{"formula": "monoclinic Na3TaSe3S", "sg": "Cm", "xc": "N12", "E_form [eV atom⁻¹]": -0.89}
{"formula": "triclinic AgSeO4", "sg": "P-1", "xc": "MACE-MPA-0 (machine-learned potential)", "E_form [eV atom⁻¹]": -0.59}
{"formula": "tetragonal CaAg2In intermetallic", "sg": "P4/mmm", "xc": "PBEsol", "E_form [eV atom⁻¹]": -0.21}
{"formula": "Cu2NiSiS4", "sg": "I-42m", "xc": "LDA", "remark": "not the ground state; doubtful: it includes the strain energy of another functional's geometry", "E_form [eV atom⁻¹]": -0.51}
{"formula": "orthorhombic AlBAsSb", "sg": "Pmm2", "xc": "PBEsol", "E_form [eV atom⁻¹]": 0.19}
{"formula": "orthorhombic ordered W0.75Mo0.25C", "sg": "Cmm2", "xc": "rVV10", "E_form [eV atom⁻¹]": -0.13}
{"formula": "trigonal Pd9Ag2Au intermetallic", "sg": "P-3m1", "xc": "HSE06", "E_form [eV atom⁻¹]": -0.08}
{"formula": "tetragonal Cd2SiS4", "sg": "I-42m", "xc": "r2SCAN+SOC", "E_form [eV atom⁻¹]": -0.82}
{"formula": "orthorhombic TiNbAl intermetallic", "sg": "Imm2", "xc": "LDA", "remark": "doubtful: it includes the strain energy of another functional's geometry", "E_form [eV atom⁻¹]": -0.21}
{"formula": "tetragonal barium palladium hydride Ba2PdH4", "sg": "I4/mmm", "xc": "vdW-DF-cx", "E_form [eV atom⁻¹]": -0.65}
{"formula": "trigonal Zn2CdS2Se", "sg": "P3m1", "xc": "r2SCAN+SOC", "E_form [eV atom⁻¹]": -0.63}
{"formula": "tetragonal Nb4Co3Ir intermetallic", "sg": "I4/mmm", "xc": "PBEsol", "E_form [eV atom⁻¹]": -0.18}
{"formula": "orthorhombic Cd4SSe2Te", "sg": "Amm2", "xc": "r2SCAN", "E_form [eV atom⁻¹]": -0.70}
{"formula": "BaLaIn2", "sg": "P4/mmm", "xc": "vdW-DF-cx", "remark": "doubtful: it includes the strain energy of another functional's geometry", "E_form [eV atom⁻¹]": -0.51}
{"formula": "monoclinic Na2ScSbTe4", "sg": "P2/m", "xc": "MACE-MPA-0 (machine-learned potential)", "E_form [eV atom⁻¹]": -0.85}
{"formula": "Ag4IrCu", "sg": "I422", "xc": "PBEsol", "E_form [eV atom⁻¹]": 0.38}
{"formula": "monoclinic ordered SiSe0.5S1.5", "sg": "C2", "xc": "r2SCAN", "E_form [eV atom⁻¹]": -0.69}
{"formula": "orthorhombic AlTi intermetallic", "sg": "Cmme", "xc": "LAK", "remark": "doubtful: it includes the strain energy of another functional's geometry", "E_form [eV atom⁻¹]": -0.18, "measured": "AlTi (P4/mmm): formation enthalpy = -0.4156 eV/atom"}
{"formula": "hexagonal tungsten vanadium carbide W2V3C5", "sg": "P-6m2", "xc": "HSE06", "remark": "doubtful: it includes the strain energy of another functional's geometry", "E_form [eV atom⁻¹]": -0.16}
{"formula": "cubic HfRuCoAl intermetallic", "sg": "F-43m", "xc": "PBEsol", "E_form [eV atom⁻¹]": -0.67}
{"formula": "orthorhombic GaAl2PAs2", "sg": "Imm2", "xc": "r2SCAN", "E_form [eV atom⁻¹]": -0.60}
{"formula": "monoclinic Ba2GeS2Se2", "sg": "P21/m", "xc": "PBEsol", "E_form [eV atom⁻¹]": -1.47}
{"formula": "triclinic calcium aluminum gallium oxide CaAlGa3O7", "sg": "P1", "xc": "SevenNet-0 (machine-learned potential)", "E_form [eV atom⁻¹]": -2.37}
{"formula": "MgSnN2", "sg": "I-42d", "xc": "HSE06", "remark": "doubtful", "E_form [eV atom⁻¹]": -0.34}